DFT results

PBE+D3(BJ) run on YOI [P4/nmm] finished: a-axis length = 3.914 Å, unit cell dimension c = 9.099 Å, ρ = 5.522 g/cc, average distance from each atom to its closest neighbor = 2.612 Å, avg. distance from Y to its 4 NNs = 2.242 Å; vs measured: a = 3.92 Å
DFT (PBE) run on ordered Hf0.25Zr0.25Ti0.5N [Cmmm] finished: a-axis length = 6.279 Å, unit cell dimension b = 8.848 Å, unit cell dimension c = 3.137 Å
DFT (PBEsol) run on SnGe5Se2Te4 [Cm], C_Ge center (site 2 of 5), with 20% carbon finished: a-axis length = 20.63 Å, unit cell dimension b = 3.968 Å, unit cell dimension c = 7.525 Å, average nearest-neighbor distance at the 6-coordinate dopant site = 2.835 Å, volumetric strain based on volume per atom = -4.766 %
DFT (PBEsol) run on HfZrSi2 [Pmc21] finished: a-axis length = 3.765 Å, unit cell dimension b = 5.240 Å, unit cell dimension c = 6.888 Å, ρ = 7.965 g/cc, average distance from each atom to its closest neighbor = 2.578 Å, closest atom–atom distance = 2.454 Å